DFT results

Within DD-RSH-CAM, CaMg2H6 (P4/mmm) is found to have a calculated smallest direct gap of 4.608 eV.

Within vdW-DF, Pb2SnCdSe4 (#6) (on the lattice of Pb2SnZnSe4) is found to have a calculated smallest direct gap of 1.439 eV.

GeSbS3 (R-3) was studied in HSE06+D3(BJ), where its calculated smallest direct gap equals 1.034 eV and its hole mass (harmonic mean over directions) equals 0.603 m_e.

Within hybrid DFT (HSE06), ordered Hf0.5Zr0.5O2 (#7) is found to have a calculated smallest direct gap of 5.538 eV.

Within hybrid DFT (HSE06), MgTiIr2 (Fm-3m) is found to have a calculated smallest direct gap of 0.575 eV.

In experiments on InSe (layered), the smallest direct gap is 1.42 eV (optical). InSe (#166) was studied in DFT (r2SCAN), where its calculated smallest direct gap equals 0.819 eV.

As measured, GaS (3-layer polytype, R-3m) has a band gap of 2.55 eV (film, room-temperature photoluminescence). GaS (R-3m) was studied in DFT (LDA), where its calculated smallest direct gap equals 1.426 eV.

hexagonal perovskite BaNiO3 (+1.5% biaxial strain in the (10-10) plane) was studied in HSE12s, where its calculated smallest direct gap equals 3.468 eV.

Within DFT-PBEsol, MgSeO4 (Cmcm) (on the lattice of MgMoO4) is found to have a calculated smallest direct gap of 2.917 eV.

Within DFT (r2SCAN), Li2SiN2 (#139) (on the lattice of Li2CN2) is found to have a calculated smallest direct gap of 1.997 eV.

Within DFT-PBEsol, KIF2 (#194) (-3% biaxial strain in the (10-10) plane) is found to have a calculated smallest direct gap of 1.550 eV.

Within hybrid DFT (HSE06), Al2GaB2P5 (#8) (+4.5% uniaxial strain along [010], other dimensions held) is found to have a calculated smallest direct gap of 1.554 eV, an energy relative to the unstrained cell of 19.51 meV/atom and a uniaxial stress, positive in tension of 8.043 GPa.

Within hybrid DFT (HSE06), Pb6STe5 (#12) is found to have a calculated smallest direct gap of 1.024 eV.

NaTe (Pbam) was studied in hybrid DFT (HSE06), where its calculated smallest direct gap equals 0.801 eV.

ordered AlP0.8As0.2 (#82) (at 1.5 GPa) was studied in hybrid DFT (HSE06), where its calculated smallest direct gap equals 2.648 eV.

Experiment gives PbO (P4/nmm) a smallest direct gap of 2.84 eV (300 K, optical absorption). Within B3LYP, PbO (P42/mnm) is found to have a calculated smallest direct gap of 0.981 eV.

In experiments on GeSe2 (P21/c), the band gap is 2.5 eV (crystalline). Within DFT (LDA), GeSe2 (#92) is found to have a calculated smallest direct gap of 1.087 eV.

SrSnV2O8 (#164) (-4.5% biaxial strain in the (11-20) plane) was studied in rMGGAC, where its calculated smallest direct gap equals 4.057 eV.

Sr2SiO4 (#70) was studied in PBE0+SOC, where its calculated smallest direct gap equals 6.661 eV, its shear modulus (Hill average) equals 33.66 GPa, its Young's modulus (Hill average) equals 89.86 GPa, its Poisson's ratio (Hill average) equals 0.335, its longitudinal speed of sound in a polycrystal equals 5.682 km/s and its transverse speed of sound in a polycrystal equals 2.832 km/s.

Within DD-PBE0, CsMgH2F (#123) is found to have a calculated smallest direct gap of 5.212 eV.

Within hybrid DFT (HSE06), KAlS2 (#119) is found to have a calculated smallest direct gap of 4.005 eV.

Al6BAs7 (#160) was studied in DFT-PBEsol, where its calculated smallest direct gap equals 0.343 eV.

Within mBEEF, RbN3 (#166) (on the lattice of KN3) is found to have a calculated smallest direct gap of 4.722 eV.

Within hybrid DFT (HSE06), AgPbSeF (#129) (-0.5% biaxial strain in the (001) plane) is found to have a calculated smallest direct gap of 2.417 eV.